crystal & symmetry & measured & functional & remark & result \\
\hline
Mn2Al & I4/mmm & - & r²SCAN+rVV10 & - & largest atomic magnetic moment 3.07 Bohr magnetons; magnetisation μ_0M 0.00 T; magnitude of the spin polarisation of the Fermi-level density of states 0.00 %; energy gain of the FM state over the most stable alternative spin configuration -50 meV per magnetic atom \\
delafossite silver ferrite & R-3m & - & DFT-HSE06 & - & largest atomic magnetic moment 4.06 Bohr magnetons; magnetisation μ_0M 1.17 T \\
LaPr3Co8Sb8 & P4/mmm & - & DFT-r2SCAN & 4f moments left out; the magnetic order is undecided & largest atomic magnetic moment 1.09 Bohr magnetons; magnetisation μ_0M 0.00 T; magnitude of the spin polarisation of the Fermi-level density of states 0.00 %; energy gain of the FM state over the most stable alternative spin configuration -5 meV per magnetic atom \\
Sc3Co2Si3 & Cmcm & - & DFT-r2SCAN & the magnetic order is undecided & largest atomic magnetic moment 0.85 Bohr magnetons; magnetisation μ_0M 0.00 T; magnitude of the spin polarisation of the Fermi-level density of states 0.00 %; energy gain of the FM state over the most stable alternative spin configuration -4 meV per magnetic atom \\
CrZr3(P2O7)4 & P1 & - & DFT-r2SCAN & the magnetic order is undecided & largest atomic magnetic moment 1.68 Bohr magnetons; magnetisation μ_0M 0.04 T; energy gain of the FM state over the most stable alternative spin configuration 0.0 meV per magnetic atom \\
CeAl2Ge2 & P-3m1 & - & r²SCAN+rVV10 & the magnetic order is undecided & largest atomic magnetic moment 1.00 Bohr magnetons; magnetisation μ_0M 0.00 T; magnitude of the spin polarisation of the Fermi-level density of states 0.00 %; energy gain of the FM state over the most stable alternative spin configuration -1 meV per magnetic atom \\
Sr4Ca11VO16 & I4/mmm & - & r²SCAN0 & the magnetic order is undecided & largest atomic magnetic moment 2.41 Bohr magnetons; magnetisation μ_0M 0.08 T; energy gain of the FM state over the most stable alternative spin configuration 0.0 meV per magnetic atom \\
Fe3Co & P4/mmm & Fe3Co (phase not stated): saturation magnetisation 2.504 T (298 K) & DFT-r2SCAN & - & largest atomic magnetic moment 2.87 Bohr magnetons; magnetisation μ_0M 2.48 T; magnitude of the spin polarisation of the Fermi-level density of states 18 %; energy gain of the FM state over the most stable alternative spin configuration 220 meV per magnetic atom \\
cubic vanadium nitride & - & - & DFT-r2SCAN & - & largest atomic magnetic moment 1.05 Bohr magnetons; magnetisation μ_0M 0.00 T; magnitude of the spin polarisation of the Fermi-level density of states 0.00 %; energy gain of the FM state over the most stable alternative spin configuration -141 meV per magnetic atom \\
UPt2Ga & P63/mmc & - & DFT-r2SCAN & - & largest atomic magnetic moment 2.05 Bohr magnetons; magnetisation μ_0M 0.00 T; magnitude of the spin polarisation of the Fermi-level density of states 0.00 %; energy gain of the FM state over the most stable alternative spin configuration -31 meV per magnetic atom \\
KCrZrS4 & P2/m & - & r²SCAN+rVV10 & - & largest atomic magnetic moment 2.74 Bohr magnetons; magnetisation μ_0M 0.00 T; energy gain of the FM state over the most stable alternative spin configuration -10 meV per magnetic atom \\
FeVTe2 & Pmna & - & r²SCAN+rVV10 & the magnetic order is undecided & largest atomic magnetic moment 2.89 Bohr magnetons; magnetisation μ_0M 0.00 T; magnitude of the spin polarisation of the Fermi-level density of states 0.00 % \\
NiRu11O48 & P1 & - & r²SCAN+rVV10 & the magnetic order is undecided & largest atomic magnetic moment 0.89 Bohr magnetons; magnetisation μ_0M 0.03 T; energy gain of the FM state over the most stable alternative spin configuration 0.0 meV per magnetic atom \\
Mn4AlGeC2 & P-6m2 & - & r²SCAN+rVV10 & - & largest atomic magnetic moment 2.24 Bohr magnetons; magnetisation μ_0M 0.00 T; magnitude of the spin polarisation of the Fermi-level density of states 0.00 %; energy gain of the FM state over the most stable alternative spin configuration -20 meV per magnetic atom \\
Sr7Mn4O15 & P21/c & - & DFT-r2SCAN & - & largest atomic magnetic moment 2.36 Bohr magnetons; magnetisation μ_0M 0.00 T; energy gain of the FM state over the most stable alternative spin configuration -39.8 meV per magnetic atom \\
Sr3IrO6 & P21/c & - & DFT-r2SCAN & - & largest atomic magnetic moment 1.19 Bohr magnetons; magnetisation μ_0M 0.00 T; energy gain of the FM state over the most stable alternative spin configuration -28 meV per magnetic atom \\
K4CoMo3O12 & P-1 & - & r²SCAN+U & - & largest atomic magnetic moment 2.54 Bohr magnetons; magnetisation μ_0M 0.00 T; energy gain of the FM state over the most stable alternative spin configuration -1 meV per magnetic atom \\
YbAgGe & P-62m & ordered moment 1.62 μB (for Yb, neutron diffraction) & DFT-r2SCAN & the magnetic order is undecided & largest atomic magnetic moment 0.36 Bohr magnetons; magnetisation μ_0M 0.08 T; magnitude of the spin polarisation of the Fermi-level density of states 71 %; energy gain of the FM state over the most stable alternative spin configuration 1 meV per magnetic atom \\
double perovskite La2FeCrO6 & P21/c & - & r²SCAN+U & - & largest atomic magnetic moment 3.93 Bohr magnetons; magnetisation μ_0M 0.00 T; energy gain of the FM state over the most stable alternative spin configuration -110 meV per magnetic atom \\
V3AsO & Cmcm & - & DFT-r2SCAN & - & largest atomic magnetic moment 1.62 Bohr magnetons; magnetisation μ_0M 0.00 T; magnitude of the spin polarisation of the Fermi-level density of states 0.00 % \\
Sc2MgN & R-3m & - & DFT-r2SCAN & - & largest atomic magnetic moment 0.15 Bohr magnetons; magnetisation μ_0M 0.00 T; magnitude of the spin polarisation of the Fermi-level density of states 0.00 %; energy gain of the FM state over the most stable alternative spin configuration -4 meV per magnetic atom \\
Bi11In20MoSe48 & P1 & - & r²SCAN+rVV10 & the magnetic order is undecided & largest atomic magnetic moment 2.08 Bohr magnetons; magnetisation μ_0M 0.02 T; energy gain of the FM state over the most stable alternative spin configuration -1 meV per magnetic atom \\
cementite-type Cr3C & - & - & DFT-r2SCAN & - & largest atomic magnetic moment 1.24 Bohr magnetons; magnetisation μ_0M 0.01 T; magnitude of the spin polarisation of the Fermi-level density of states 15 %; energy gain of the FM state over the most stable alternative spin configuration -9 meV per magnetic atom \\
AcVO3 & Pm-3m & - & r²SCAN+rVV10 & - & largest atomic magnetic moment 1.36 Bohr magnetons; magnetisation μ_0M 0.00 T; magnitude of the spin polarisation of the Fermi-level density of states 0.00 %; energy gain of the FM state over the most stable alternative spin configuration -91 meV per magnetic atom \\
CsBaFe4As4 & P4/mmm & - & DFT-r2SCAN & - & largest atomic magnetic moment 2.94 Bohr magnetons; magnetisation μ_0M 0.00 T; magnitude of the spin polarisation of the Fermi-level density of states 0.00 %; energy gain of the FM state over the most stable alternative spin configuration -282 meV per magnetic atom \\
Mg4FeO5 & C2/m & - & r²SCAN+U+rVV10 & - & largest atomic magnetic moment 3.44 Bohr magnetons; magnetisation μ_0M 0.00 T; energy gain of the FM state over the most stable alternative spin configuration -2 meV per magnetic atom \\
TiVAl2 & P4/mmm & - & DFT-r2SCAN & - & largest atomic magnetic moment 1.62 Bohr magnetons; magnetisation μ_0M 0.00 T; magnitude of the spin polarisation of the Fermi-level density of states 0.00 %; energy gain of the FM state over the most stable alternative spin configuration -98 meV per magnetic atom \\
CuO (cupric oxide) & P42/mmc & CuO (C2/c): ordered moment 0.65 μB (for Cu) & DFT-r2SCAN & - & largest atomic magnetic moment 0.58 Bohr magnetons; magnetisation μ_0M 0.00 T; energy gain of the FM state over the most stable alternative spin configuration -39 meV per magnetic atom \\
Sc4BiS2 & Pnma & - & r²SCAN+rVV10 & the magnetic order is undecided & largest atomic magnetic moment 0.09 Bohr magnetons; magnetisation μ_0M 0.04 T; magnitude of the spin polarisation of the Fermi-level density of states 21 % \\
Ba3ScIr2O9 & P63/mmc & - & DFT-r2SCAN & the magnetic order is undecided & largest atomic magnetic moment 0.14 Bohr magnetons; magnetisation μ_0M 0.04 T; magnitude of the spin polarisation of the Fermi-level density of states 17 %; energy gain of the FM state over the most stable alternative spin configuration 1 meV per magnetic atom \\
D03 Fe3Ni & - & - & DFT-r2SCAN & - & largest atomic magnetic moment 3.06 Bohr magnetons; magnetisation μ_0M 2.37 T; magnitude of the spin polarisation of the Fermi-level density of states 60 %; energy gain of the FM state over the most stable alternative spin configuration 200 meV per magnetic atom \\
MnMoN2 & Pbcm & - & DFT-r2SCAN & - & largest atomic magnetic moment 3.81 Bohr magnetons; magnetisation μ_0M 0.00 T; energy gain of the FM state over the most stable alternative spin configuration -307 meV per magnetic atom \\